crystal, symmetry, case, functional, remark, result, measured
Ba4La2SiTe5, P-3m1, start: r²SCAN, GW (G0W0@r2SCAN), -, theoretical band gap 0.70 eV, -
MnRuAl, P4mm, -, r²SCAN, -, largest atomic moment 3.53 μB; magnetisation 0.02 T; size of the spin polarisation at Fermi level 30 %; lead of parallel spins over the best other order -126 meV per magnetic atom, -
triclinic Cl2O4SSe, P1, -, rev-vdW-DF2, -, volume 21.0 Å³ per atom, -
Fe6IrGe, R-3m, -, r²SCAN, -, formation energy -0.10 eV per atom, -
trigonal Ag2BaMnO8V2, P-3, -, r2SCAN+U, the magnetic order is undecided, magnetic moment 0.36 μB per atom, -
beta-LiAl, Fd-3m, -, PBE, -, shear modulus 33 GPa; Young's modulus 81 GPa, -
Rb2VNF5, I4/mmm, -, r2SCAN+U, -, volume 19.4 Å³ per atom, -
orthorhombic lithium nickel phosphate, Imma, element: Li, r2SCAN+U, -, energy above rivals once emptied of Li 190 meV per atom, -
BaAl(BO3)F2, P63/m, -, r²SCAN, -, magnetic moment 0.00 μB per atom, -
cubic trititanium aluminide, Fm-3m, -, r²SCAN, -, theoretical band gap 0.00 eV, "Ti3Al (P63/mmc): band gap = 0 eV (metallic, no gap)"
orthorhombic B8Fe4Ti, Imm2, -, r²SCAN, -, largest atomic moment 2.93 μB; magnetisation 1.16 T; size of the spin polarisation at Fermi level 20 %; lead of parallel spins over the best other order 8.6 meV per magnetic atom, -
double perovskite Ba2CaO6Te, -, -, r²SCAN, -, electronic permittivity by r2SCAN 3.69, -
MoFeSi, Pnma, -, r²SCAN, -, magnetic moment 0.00 μB per atom, -
triclinic AsBr2HO, P-1, -, r2SCAN+D4, -, magnetic moment 0.00 μB per atom, -
tetragonal InLiSn2, P42/ncm, -, r²SCAN, -, formation energy -0.13 eV per atom, -
tetragonal Ca2Fe7Ge5, I4/mmm, -, PBEsol, -, density 6.80 g/cm³; states at Fermi level 0.98 per eV per atom, -
NaMn2HO2, Cmc21, -, r²SCAN, -, largest altermagnetic splitting 0.26 eV; mean altermagnetic splitting 0.038 eV; lead of the best altermagnetic order over the best other 3.0 meV per magnetic atom, -
orthorhombic InPt2Sc2, Immm, -, r²SCAN, -, theoretical band gap 0.00 eV, -
orthorhombic vanadium monoxide, Cmc21, -, r2SCAN+U+rVV10, -, volume 10.0 Å³ per atom, VO (Fm-3m): volume = 8.74 Å³/atom (diffraction)
orthorhombic AgRb2Te4V, Fddd, -, PBE, -, volume 38.4 Å³ per atom, -
trigonal CdPbSe2, P3m1, -, r2SCAN+rVV10, -, magnetic moment 0.00 μB per atom, -
orthorhombic PtRb2Te2, Immm, -, r2SCAN+rVV10, -, bulk modulus 27 GPa, -
double perovskite BiCs2F6K, -, -, r²SCAN, -, bulk modulus 33 GPa, -
orthorhombic MgMnRbSb2, Cmme, -, r²SCAN, -, magnetic moment 0.80 μB per atom, -